Within MACE-MPA-0 (machine-learned potential), manganese (Im3̄m, no. 229) (at 3 gigapascals) is found to have a volume per atom of 11 Å^3/atom. Experimentally, Mn (I-43m) at ambient pressure has a volume of 12.21 Å³/atom (298 K, diffraction). Within TPSS, hexagonal tungsten mononitride (P6̄m2, no. 187) is found to have a N(E) within ~0.2 eV of E_F of 0.496 states/eV per atom and a ⟨v_F⟩ of 7.284 10⁵ m/s. Within PBE, 3C-silicon carbide (F4̄3m, no. 216) is found to have a volume per atom of 11 Å^3/atom. Measurements on it find a volume of 10.35 Å³/atom (diffraction). Fe3Al (Fm-3m) (at 5 GPa) was studied in r²SCAN (remark: doubtful: the average over energy may be far from the value at the Fermi level itself, and can even change the other way), where its N(E) within ~0.2 eV of E_F equals 0.937 states/eV per atom and its near-E_F spin polarization equals -63.02 %. Zn2SnGeO6 (C2/m) (-1% uniaxial strain along [001]) was studied in PBEsol, where its volume per atom equals 11 Å^3/atom. Within r²SCAN, F2 Nb1 Te1 (P4/mmm, no. 123) (+3.6% isotropic strain within the (001) plane) is found to have a volume per atom of 24 Å^3/atom. tantalum pentoxide (Cmmm, no. 65) (P2/m before relaxation) was studied in PBE (remark: doubtful: it includes the strain energy of another functional's geometry), where its ΔE (vs. Cmmm phase) equals -0.03 meV per atom. Within r²SCAN, Cd2 S1 Se1 (Pmn2₁, no. 31) is found to have a calculated band-gap energy of 1.2 eV. Al3 As1 P2 (P3m1, no. 156) (-2.4% (0001) biaxial strain, out-of-plane dimension fixed) was studied in GW (G₀W₀@LDA), where its calculated E_g (direct) equals 2.987 eV. Within PBE, As3 Mo4 P2 W1 (Cm, no. 8) is found to have a cell parameter a of 14.38 Å, a lattice parameter b of 3.305 Å, a unit-cell parameter c of 6.629 Å, a ρ of 9.059 g/cm3, an average nearest-neighbour interatomic distance of 2.486 Å and a lattice angle β of the conventional cell of 96.09 °. Within r²SCAN, Ge2 N4 Si1 (Cc, no. 9) (-1.5% isotropic strain within the (001) plane) is found to have a CBM effective mass of 0.31 m_e. Within SevenNet-l3i5 (machine-learned potential), C14 ZrMn₂ is found to have a volume per atom of 14 Å^3/atom. Cd2 O4 S1 (P2/c, no. 13) was studied in SevenNet-l3i5 (machine-learned potential) (remark: doubtful: it relaxed to a cell whose proportions differ from the given one's by over 8%), where its incompressibility equals 23 GPa. Within PET-OMat-S (machine-learned potential), In2AlN3 (P3m1) is found to have a polycrystalline shear modulus in the Voigt-Reuss-Hill approximation of 65.67 GPa, an isotropic Young's modulus in the Voigt–Reuss–Hill (VRH) scheme of 169.8 GPa, an elastic constant C11 of 233.8 GPa, an elastic constant C12 of 86.53 GPa, an elastic constant C13 of 74.55 GPa and an elastic constant C33 of 291.0 GPa. Within PBE, rorisite (CaFCl) (P4/nmm) (+3.6% biaxial strain in the (100) plane) (remark: without LO-TO splitting) is found to have a maximum zone-center phonon frequency (no LO-TO splitting) of 325 cm-1. strontium aluminum tantalate (P4/mmm, no. 123) (at 8 gigapascals) was studied in WC, where its calculated band-gap energy equals 1.0 eV. Within PET-OMat-S (machine-learned potential), a 2D sheet of Hf1 Se4 Ta1 (strained -2% along both in-plane axes) is found to have a strain energy E_s of 8.416 meV per atom and an average in-plane stress (tensile positive) of -1.831 N/m. Within PBEsol, germanium dioxide (P6₂22, no. 180) (at the lattice parameters of TiO₂) is found to have a static dielectric constant ε_0 of 7. In the lab, unstrained GeO2 (phase not stated) shows a static permittivity of 7.44 (in the basal plane, 298 K, infrared). Ag1 Al1 Cu1 (P3m1, no. 156) was studied in PBEsol, where its N(E) within ~0.2 eV of E_F equals 0.304 states/eV per atom and its ⟨v_F⟩ equals 9.243 10⁵ m/s. Within LDA, siderite (FeCO3) (R-3c) (+1.6% biaxial strain in the (0001) plane) is found to have a N(E) within ~0.2 eV of E_F of 1.020 states/eV per atom, a near-E_F spin polarization of -100 % and a largest local spin magnetic moment μ_spin of 3.565 μ_B. As measured, unstrained FeCO3 (calcite type, R-3c) has an ordered moment of 5 μB (for Fe, neutron diffraction). CdZn2O3 (P3m1) was studied in PBEsol, where its formation energy equals -1.3 eV per atom. Within PBEsol, Au2 Br1 Cl1 (Amm2, no. 38) is found to have a ρ of 10.16 g/cm3, an average nearest-neighbour interatomic distance of 2.744 Å, a cell parameter a of 3.557 Å, a lattice parameter b of 4.021 Å, a unit-cell parameter c of 11.64 Å and a mean radius of the first coordination shell around the gold site of 2.756 Å. Within GFN1-xTB (tight binding), titanium dioxide(B) (+0.8% isotropic strain within the (001) plane) is found to have a volume per atom of 11 Å^3/atom. When unstrained TiO2 (P42/mnm) is measured, the volume is 10.41 Å³/atom (diffraction). Ti2 W5 (Fmmm, no. 69) (-1% strain applied along the [100] axis) was studied in PBEsol, where its N(E) within ~0.2 eV of E_F equals 0.843 states/eV per atom, its strain energy E_s equals 1.667 meV per atom and its tension-positive uniaxial stress equals -3.321 GPa. Within PBEsol, TiTaAl2 (Amm2) is found to have a N(E) within ~0.4 eV of E_F of 0.645 states/eV per atom. Within PBEsol, Li1 Na1 O4 Ti2 (C2/m, no. 12) is found to have a volume per atom of 10 Å^3/atom. Cd1 Cr1 Se2 (R3m, no. 160) was studied in LDA, where its formation energy equals -0.1 eV per atom. CaF2-type cobalt disilicide (at 12 gigapascals) was studied in PBEsol, where its lowest zone-centre optic mode frequency (negative when imaginary) equals 378.3 cm-1. Al6 As5 Sb1 (P3m1, no. 156) (+1% isotropic strain within the (0001) plane) was studied in GFN1-xTB (tight binding), where its volume per atom equals 23 Å^3/atom. Sn2Ge3Si3 (Cm) (+1.6% uniaxial strain along [001]) was studied in PBE, where its strain energy E_s equals 1.790 meV per atom and its tension-positive uniaxial stress equals 1.479 GPa. Cu6Ir3Pt (P-6m2) (at 4 GPa) was studied in PBE+D3(BJ)-ATM, where its N(E) within ~0.2 eV of E_F equals 0.937 states/eV per atom. Si1 Sn1 (P3̄m1, no. 164) was studied in PET-OMAD-S (machine-learned potential), where its elastic constant C44 equals 22.16 GPa.